First-principles data

Zn₄Te₃S in No. 215; r2SCAN+rVV10; V/N: 25.8 Å³ per atom
BaSr2WO6 in R3; r2SCAN; V/N: 15.4 Å³ per atom
Ru₂HfSi in No. 139, spin polarisation off; PBE; V/N: 14.8 Å³ per atom
Na5Co2S5 in I4mm; r2SCAN; V/N: 20.7 Å³ per atom [experiment: volume 21.71 Å³/atom (diffraction)]
BaZnSb in No. 189; r2SCAN; V/N: 31.5 Å³ per atom
V₆Pd in No. 65; PBE; V/N: 14.1 Å³ per atom
PaMn2P2 in Pnma; r2SCAN; V/N: 16.6 Å³ per atom
LuScFe₆B₄ in No. 191; r2SCAN; V/N: 10.9 Å³ per atom
cubic PbVO₃ in No. 221; r2SCAN; V/N: 11.6 Å³ per atom [experiment: PbVO3 (P4mm): volume 13.49 Å³/atom (293 K, diffraction)]
Ba₃Lu₂WO₉ in No. 164; r2SCANh; V/N: 14.9 Å³ per atom
tungsten trifluoride in No. 221; r2SCAN+U; V/N: 17.6 Å³ per atom
NaNi2AlO6 in P2/c; r2SCAN+rVV10; V/N: 11.2 Å³ per atom
NaLi₂Sb in No. 225; r2SCAN+rVV10; V/N: 19.5 Å³ per atom
KCdCrF₅ in No. 47; r2SCAN+U; V/N: 18.6 Å³ per atom
AgMnF4 in P-1; PBE; V/N: 15.7 Å³ per atom
antimony phosphate in No. 11; r2SCAN; V/N: 14.0 Å³ per atom
ScZrAs₄ in No. 31; r2SCAN; V/N: 19.1 Å³ per atom
K2NbCl6 in P21/c; r2SCAN; V/N: 28.4 Å³ per atom
AgNS₂O₄F₂ in No. 5; r2SCAN; V/N: 14.6 Å³ per atom
Mn₃VO₆ in No. 206; r2SCAN+U; V/N: 10.6 Å³ per atom
Gd3Ni in Pnma; PBE; V/N: 26.9 Å³ per atom [experiment: volume 26.74 Å³/atom (diffraction)]
HoRhGa₂ in No. 63; PBE; V/N: 18.2 Å³ per atom
Li₂Ni₃O₆ in No. 12; r2SCAN; V/N: 9.0 Å³ per atom
KCuF4 in C2/m; r2SCAN; V/N: 16.4 Å³ per atom
SrIF in P4/nmm; HSE06; V/N: 29.2 Å³ per atom
Ge₃O₄F₄ in No. 10; r2SCAN; V/N: 10.6 Å³ per atom
LaIr₂Ge₂ in No. 139; r2SCAN; V/N: 18.7 Å³ per atom
U3ON2 in C2/m; r2SCAN; V/N: 14.7 Å³ per atom
rubidium orthovanadate in No. 121; r2SCAN; V/N: 21.0 Å³ per atom
In₂Po₂Te in No. 160; r2SCAN+rVV10; V/N: 35.7 Å³ per atom
PbCu(OH)₄·H₂O in No. 1; r2SCAN; V/N: 11.7 Å³ per atom
NaLiSi3O7 in C2221; r2SCAN; V/N: 12.5 Å³ per atom